First-principles data

* MoSi2-type Pd2Hf: r2SCAN lattice parameter a 3.398 Å, lattice parameter c 8.719 Å [measured: a = 3.4 Å (MoSi2 type)]
* rutile-type zirconia: PBE mean atomic volume 13.2 Å³/atom [measured: ZrO2 (P21/c): volume 11.88 Å³/atom (diffraction)]